First-principles data

Formula & Space group & Case & Theory & Remark & Result & measured \\
\hline
Zr6C5N & P-3m1 & - & LAK & - & DOS near E$_F$ (about ±0.4 eV) 0.144 states/eV per atom & - \\
ZrMoSi4 & Cmme & - & r²SCAN & - & DOS near E$_F$ (about ±0.4 eV) 0.249 states/eV per atom & - \\
TiMo$_3$Se$_8$ & Imm2, No. 44 & - & GFN1-xTB (tight binding) & doubtful: it relaxed to a cell whose proportions differ from the given one's by over 8% & DOS near E$_F$ (about ±0.4 eV) 0.492 states/eV per atom & - \\
ZrNbF$_6$ & Fm-3m, No. 225 & - & GGA-PBE & doubtful & DOS near E$_F$ (about ±0.4 eV) 0.821 states/eV per atom & - \\
TiVSi4 & P2/c & - & LDA & - & DOS near E$_F$ (about ±0.4 eV) 0.374 states/eV per atom & - \\
ZnNi2O4 & Fd-3m & spins alternating (001) planes & revPBE & - & DOS near E$_F$ (about ±0.4 eV) 0.570 states/eV per atom; largest local magnetic moment (spin contribution) 0.797 μB & - \\
silver nickelate & Cmcm, No. 63 & - & LDA & - & DOS near E$_F$ (about ±0.4 eV) 0.525 states/eV per atom; largest local magnetic moment (spin contribution) 0.586 μB & AgNiO2 (2H delafossite, charge-ordered tripled cell, P6322): ordered moment = 1.552 μB (for Ni, 4 K, neutron powder diffraction) \\
HfZr$_2$WF$_{12}$ & R-3m, No. 166 & [1-100] axis strained uniaxially by +1.5% & optB88-vdW & - & DOS near E$_F$ (about ±0.4 eV) 0.513 states/eV per atom & - \\
Co$_3$Ni$_2$Si$_{10}$ & Immm, No. 71 & - & r²SCAN & - & DOS near E$_F$ (about ±0.4 eV) 0.208 states/eV per atom & - \\
Si$_2$CGe & P3m1, No. 156 & -1% (0001) biaxial strain & GGA-PBE & - & DOS near E$_F$ (about ±0.4 eV) 0.240 states/eV per atom & - \\
ordered Nb$_{0.5}$Ta$_{0.5}$VO$_4$ & Pm, No. 6 & +1.5% (001) biaxial strain & GGA-PBE & - & DOS near E$_F$ (about ±0.4 eV) 0.400 states/eV per atom; spin polarization around the Fermi energy 76.29 %; largest local magnetic moment (spin contribution) 1.803 μB; strain-induced change in total energy 3.981 meV atom⁻¹; direction-averaged in-plane stress σ$_{ip}$ (positive for tension) 3.844 GPa & - \\
Pb3C2Ge & P63mc & - & GGA-PBEsol & - & DOS near E$_F$ (about ±0.4 eV) 0.291 states/eV per atom & - \\